Computed values

SnSi4C3Ge2 (P3m1); GFN1-xTB (tight binding); volume 15.5 Å³ per atom
FeWSn2 (P2_1); PBE; shortest distance from W to its first shell of neighbours 2.750 Å; longest distance from W to its first shell of neighbours 3.079 Å
BN (boron nitride) (F-43m), uniaxially strained by +3% along [111]; GW (G0W0@LDA); calculated band gap 6.20 eV; vs experiment: unstrained BN (cubic (zincblende), F-43m): band gap = 6.0 eV (indirect)
Si5C (I-4m2), uniaxially strained by -2% along [001]; PBEsol; density of states within about 0.2 eV of the Fermi level 0.062 states/eV per atom
M'-YTaO4 (P2/c); PBEsol; formation energy -3.34 eV per atom; vs experiment: formation enthalpy = -2067 kJ/mol (M' monoclinic, powder, 298 K, oxide melt solution calorimetry with literature oxide enthalpies)
BaSiO3 (barium metasilicate) (Amm2); PBEsol; transverse speed of sound in a polycrystal 3.197 km/s; elastic Debye temperature 448.2 K
SrCaCu2Se4 (P4/mmm), (100) in-plane biaxial strain of -0.75%; PBE; density of states within about 0.2 eV of the Fermi level 0.318 states/eV per atom; energy relative to the unstrained cell 0.721 meV/atom; mean in-plane stress, positive in tension -0.562 GPa
Se (selenium) (C2/m), under an applied pressure of 3 GPa; r2SCAN; lattice constant a 6.741 Å; lattice constant b 3.753 Å; lattice constant c 5.181 Å; density 6.006 g/cm³; mean distance to the nearest neighbour 2.632 Å; shortest distance from Se to its first shell of neighbours 2.611 Å; vs experiment: Se (phase not stated) at ambient pressure: density = 4800 kg/m³ (at STP)
TaRuO4 (Cmmm); CHGNet 0.3.0 (machine-learned potential); bulk modulus 185 GPa
Rb2FBr (P4/mbm), -1% uniaxial strain along [100]; r2SCAN; volume 30.3 Å³ per atom
CuAl2O2S2 (Imma); PBEsol; longest distance from Al to its first shell of neighbours 1.952 Å
YGaAlN3 (Imm2); PBEsol; longest distance from Y to its first shell of neighbours 2.333 Å
InAlPSb (R3m), (0001) in-plane biaxial strain of +1%; PBEsol (remark: without LO-TO splitting); highest zone-center phonon 408 cm⁻¹
rock-salt tin monoselenide; PBEsol; longitudinal speed of sound in a polycrystal 3.919 km/s; transverse speed of sound in a polycrystal 2.197 km/s; elastic Debye temperature 244.6 K; vs experiment: SnSe (Pnma): longitudinal speed of sound = 2.73 km/s (ultrasonic pulse echo), transverse speed of sound = 1250 m/s (ultrasonic pulse echo), Debye temperature = 142 K (300 K, from elastic constants, from measured mean sound velocity, ultrasonic pulse-echo)
SrCa3Zn2P4 (Amm2); PBEsol (remark: doubtful: the gap is so narrow that the bands may be inverted); hole mass (harmonic mean over directions) 0.409 m_e
Li2Sc2SiGe3O12 (P1); RPBE (remark: doubtful); hole mass (harmonic mean over directions) 2.757 m_e
wurtzite cadmium sulphide (P6_3mc), uniaxially strained by +1% along [11-20]; PBEsol; lattice constant a 4.114 Å; lattice constant c 6.686 Å; density 4.861 g/cm³; mean distance to the nearest neighbour 2.519 Å; shortest distance from Cd to its first shell of neighbours 2.519 Å; longest distance from Cd to its first shell of neighbours 2.525 Å; vs experiment: unstrained CdS (greenockite, hexagonal, P63mc): density = 4.82 g/cm³; unstrained CdS (hexagonal, P63mc): a = 4.136, c = 6.713 Å
fluorite-type CoSi2 (Fm-3m); PBE (remark: without LO-TO splitting); highest zone-center phonon 332 cm⁻¹
SnCdSe2 (P4/mmm), at the lattice parameters of SnGeSe2; AM05; density of states within about 0.2 eV of the Fermi level 0.199 states/eV per atom; mean Fermi velocity 7.369 10⁵ m/s
LiPOS (P3m1), at the lattice parameters of LiVOS; PBEsol; mean distance to the nearest neighbour 2.119 Å; mean distance from the P site to its 7 nearest neighbours 2.227 Å
TiMo2C3 (P-6m2), +4.5% biaxial strain in the (0001) plane; SevenNet-l3i5 (machine-learned potential); energy relative to the unstrained cell 78.43 meV/atom; mean in-plane stress, positive in tension 24.80 GPa
CaB2SnO6 (R-3); PBEsol; hole mass (harmonic mean over directions) 2.440 m_e
AgZn2InSe4 (Pm); PET-MAD-S 1.6 (machine-learned potential); shear modulus (Hill average) 18.35 GPa; Young's modulus (Hill average) 49.24 GPa
Li2SnF6 (P-31m), -0.5% uniaxial strain along [11-20]; PW91; volume 11.5 Å³ per atom